First-principles data

| Crystal | Space group | Case | Theory | Remark | ΔEf [eV per atom] | observed |
|---|---|---|---|---|---|---|
| TaW2MoP4 | Pmm2 | - | PBE | - | -0.6 | - |
| WMoC2 | P-6m2 | - | r2SCAN | - | -0.2 | - |
| ScSbGa2YN5 | Imm2 | - | PET-OMAD-S (machine-learned potential) | - | -0.6 | - |
| Ta2ZnS4 | P-3m1 | sheet, 1 layer | PBE+D3(BJ) | - | -0.9 | - |
| ScAlN₂ | C2/m, monoclinic | - | PET-MAD-S 1.6 (machine-learned potential) | - | -1.8 | - |
| W₂MoS₆ | Cm, monoclinic | - | LDA | doubtful: it includes the strain energy of another functional's geometry | -1.0 | - |
| Sc₆Se₃Te₄S₂ | - | 2D sheet | PBEsol | - | -1.4 | - |
| GeSn₅N₈ | Pm, monoclinic | - | PET-OMat-S+D3(BJ) (machine-learned potential) | - | 0.1 | - |
| spinel LiTi2O4 | Fd-3m | - | SevenNet-l3i5 (machine-learned potential) | - | -2.9 | - |
| In3Al3AsP5 | Cm | - | r²SCAN+D3(BJ) | doubtful: it includes the strain energy of another functional's geometry | -0.5 | - |
| LiBiHf₂O₆ | R3, rhombohedral | - | PBE | doubtful: it includes the strain energy of another functional's geometry | -2.7 | - |
| Cd₂AsI | P3m1, trigonal | 2D sheet, 1 layer | r²SCAN+D3(BJ) | doubtful: it includes the strain energy of another functional's geometry | -0.3 | - |
| Al₂Ga₂PBi₂Sb | C2, monoclinic | - | PBEsol | - | -0.1 | - |
| Ti₇C₃N₄ | R3m, rhombohedral | - | MACE-MPA-0 (machine-learned potential) | - | -1.4 | - |
| Ba3ZrTiSnO9 | Amm2 | - | LDA | doubtful: it includes the strain energy of another functional's geometry | -3.3 | - |
| Al6NP2As3 | Cm | - | LDA | - | -0.6 | - |
| W₃GeSi₅ | Cm, monoclinic | - | PBEsol | - | -0.4 | - |
| Cd₆Zn₄S₆Te₃Se | P1, triclinic | - | PET-OMAD-S (machine-learned potential) | - | -0.6 | - |
| TiRhCoAl | P4mm, tetragonal | - | RPBE | doubtful: it includes the strain energy of another functional's geometry | -0.7 | - |
| W2SeTe3 | C2/m | - | LDA | doubtful: it includes the strain energy of another functional's geometry | -0.1 | - |
| AlInGa₂O₆ | R3, rhombohedral | - | PBEsol+D3(BJ) | doubtful: it includes the strain energy of another functional's geometry | -2.2 | - |
| HfZrO4 | Pc | - | PBE | doubtful: it includes the strain energy of another functional's geometry | -3.5 | - |
| zinc-blende GaSb | - | - | revPBE | doubtful: it includes the strain energy of another functional's geometry | -0.2 | formation enthalpy = -41.9 kJ/mol |
| CaCu5-type YNi₅ | - | - | MACE-MPA-0 (machine-learned potential) | - | -0.3 | formation enthalpy = -204 kJ/mol (298 K, aluminium solution calorimetry) |
| Al₅P₂As₃ | Imm2, orthorhombic | - | PBE+D4 | doubtful: it includes the strain energy of another functional's geometry | -0.5 | - |
| ScNbPS2 | R3m | sheet, 1 layer | PBE | doubtful: it includes the strain energy of another functional's geometry | -1.2 | - |
| Mo₄S₃Se₅ | Pm, monoclinic | - | rev-vdW-DF2 | - | -0.8 | - |
| Al2PSb | Pm | - | TPSS | doubtful: it includes the strain energy of another functional's geometry | -0.3 | - |
| HfPtSSe₃ | Cm, monoclinic | - | r2SCAN | doubtful: it includes the strain energy of another functional's geometry | -1.0 | - |
| RuZnB₄ | Pmm2, orthorhombic | - | PBEsol | doubtful: it includes the strain energy of another functional's geometry | 0.1 | - |
| CuC₂N₂S₂ | P1̄, triclinic | 2D sheet, 1 layer | PBE+D3(BJ) | not the ground state | 0.3 | - |
| D03-ordered Fe₃Co | - | - | PBE | - | 0.0 | - |